{"formula": "ordered Zr₀.₅Ti₀.₅Cu", "sg": "Amm2, No. 38", "xc": "optB86b-vdW", "theoretical band gap E_g [eV]": 0.00}
{"formula": "MoSSe", "sg": "P6̄m2, No. 187", "xc": "DFT-LDA", "theoretical band gap E_g [eV]": 0.64, "experiment": "MoSSe (P3m1): band gap 1.96 eV (film, 1 layer, 13 K, scanning tunnelling spectroscopy)"}